Calculated properties

We ran PBE on CoPdMn (I4mm, No. 107) (remark: not the ground state) and found that its volume per atom is 13.5 Å3/atom. When ScYAl2N4 (P4/mmm, No. 123) is calculated with r2SCAN, the volume per atom is 11.1 Å3/atom. When HgCdSeTe (Pmm2, No. 25) is calculated with PBE, the volume per atom is 33.2 Å3/atom. We ran PBE on PbSi2Ge3 (P3m1, No. 156) (+0.75% biaxial strain parallel to (0001)) and found that its volume per atom is 25.7 Å3/atom. When NbRu (P4/mmm, No. 123) (under 12 GPa) is calculated with PBE, the volume per atom is 15.2 Å3/atom. When NbRu (P4/mmm) at ambient pressure is measured, the volume is 15.21 Å³/atom (diffraction). When ZrTaSi2 (P4/mmm) is calculated with MACE-MPA-0 (machine-learned potential), the volume per atom is 17.9 Å3/atom. When wurtzite InP (P63mc, No. 186) is calculated with GFN1-xTB (tight binding), the volume per atom is 26.7 Å3/atom. Measurements on InP (F-43m) find a volume of 25.41 Å³/atom (diffraction). When LaYAl2O6 (P-3m1, No. 164) is calculated with MACE-MPA-0 (machine-learned potential), the volume per atom is 12.9 Å3/atom. When ErNbO4 (I-4m2, No. 119) is calculated with PBE, the volume per atom is 14.9 Å3/atom. We ran PBEsol on NbP (I41md, No. 109) (-0.75% biaxial strain parallel to (110)) and found that its volume per atom is 15.4 Å3/atom. When SnPbZrTiO6 (Imm2, No. 44) (+2.4% biaxial strain parallel to (001)) is calculated with r2SCAN, the volume per atom is 13.8 Å3/atom. When LaIr2Si2 (P4/nmm, No. 129) (+2% strain applied along the [001] axis) is calculated with PBEsol, the volume per atom is 17.4 Å3/atom. Experimentally, unstrained LaIr2Si2 (I4/mmm) has a volume of 17.18 Å³/atom (diffraction).